Calculated properties

formula, space group, theory, result, expt.
Ag2P4Pb3Zn2, "P-3m1, trigonal", r2SCAN, crystal density 7.558 g cm⁻³; ⟨dNN⟩ 2.646 angstrom; cell length a 4.230 angstrom; length of lattice vector c 15.48 angstrom; mean distance between the lead site and the 12 closest atoms 3.269 angstrom, -
FeHf2N, "R-3m, rhombohedral", r2SCAN, crystal density 12.26 g cm⁻³; ⟨dNN⟩ 2.374 angstrom; cell length a 3.141 angstrom; length of lattice vector c 20.29 angstrom; mean distance between the iron site and the 12 closest atoms 2.935 angstrom, -
H6NiRb3, "Fm-3m, cubic", r2SCAN, crystal density 3.317 g cm⁻³; ⟨dNN⟩ 1.996 angstrom; cell length a 8.631 angstrom; mean distance between the nickel site and the 6 closest atoms 1.571 angstrom, -
Lu2GeO2, I4/mmm, r2SCAN, crystal density 8.475 g cm⁻³; ⟨dNN⟩ 2.406 angstrom; cell length a 3.696 angstrom; length of lattice vector c 13.04 angstrom; mean distance between the lutetium site and the 4 closest atoms 2.165 angstrom, -
SSe2Te3Zr3, "P3m1, trigonal", r2SCAN+rVV10, crystal density 5.614 g cm⁻³; ⟨dNN⟩ 2.761 angstrom; cell length a 3.863 angstrom; length of lattice vector c 19.38 angstrom; mean first-shell distance at the Zr site 2.752 angstrom, -
GaPt2, "P6_3/mmc, hexagonal", r2SCAN, crystal density 16.96 g cm⁻³; ⟨dNN⟩ 2.592 angstrom; cell length a 4.305 angstrom; length of lattice vector c 5.609 angstrom; mean distance between the gallium site and the 11 closest atoms 2.745 angstrom, -
Li6O6W, "R-3, rhombohedral", PBEsol, crystal density 4.392 g cm⁻³; ⟨dNN⟩ 1.930 angstrom; cell length a 7.796 angstrom; length of lattice vector c 6.928 angstrom; mean distance between the tungsten site and the 6 closest atoms 1.930 angstrom, -
B2In, "P6/mmm, hexagonal", PBEsol, crystal density 6.553 g cm⁻³; ⟨dNN⟩ 2.112 angstrom; cell length a 3.129 angstrom; length of lattice vector c 4.077 angstrom; mean distance between the indium site and the 12 closest atoms 2.724 angstrom, -
NbO6ScSr2, "P4/mcc, tetragonal", HSE06, crystal density 5.185 g cm⁻³; ⟨dNN⟩ 2.108 angstrom; cell length a 5.671 angstrom; length of lattice vector c 8.147 angstrom, -
Sr2Pt3AuPb4, P-4m2, r2SCAN, crystal density 11.48 g cm⁻³; ⟨dNN⟩ 2.907 angstrom; cell length a 4.919 angstrom; length of lattice vector c 10.67 angstrom; mean first-shell distance at the Pb site 2.780 angstrom, -
LaTaO4, I41/amd, HSE06, crystal density 6.439 g cm⁻³; ⟨dNN⟩ 1.947 angstrom; cell length a 7.587 angstrom; length of lattice vector c 6.879 angstrom; mean distance between the tantalum site and the 4 closest atoms 1.848 angstrom, -
AsInS3Se, "P1, triclinic", HSE06, crystal density 3.636 g cm⁻³; ⟨dNN⟩ 2.247 angstrom; cell length a 5.874 angstrom; lattice parameter b 5.992 angstrom; length of lattice vector c 6.284 angstrom; mean distance between the arsenic site and the 4 closest atoms 2.206 angstrom, -
BaILaO6, "P312, trigonal", PBEsol, crystal density 5.253 g cm⁻³; ⟨dNN⟩ 2.045 angstrom; cell length a 5.844 angstrom; length of lattice vector c 5.335 angstrom; mean distance between the lanthanum site and the 6 closest atoms 2.393 angstrom, -
PtV, P4/mmm, PBEsol, crystal density 14.77 g cm⁻³; ⟨dNN⟩ 2.672 angstrom; cell length a 2.672 angstrom; length of lattice vector c 3.874 angstrom; mean distance between the vanadium site and the 12 closest atoms 2.695 angstrom, "a = 2.694, c = 3.88 Å (diffraction)"
Co3Fe3Pd2, "P3m1, trigonal", PBEsol, crystal density 9.665 g cm⁻³; ⟨dNN⟩ 2.487 angstrom; cell length a 2.593 angstrom; length of lattice vector c 16.44 angstrom; mean first-shell distance at the Fe site 2.548 angstrom, -
MoPt3, "P6_3/mmc, hexagonal", PBEsol, crystal density 18.85 g cm⁻³; ⟨dNN⟩ 2.697 angstrom; cell length a 5.502 angstrom; length of lattice vector c 4.578 angstrom; mean distance between the platinum site and the 12 closest atoms 2.773 angstrom, -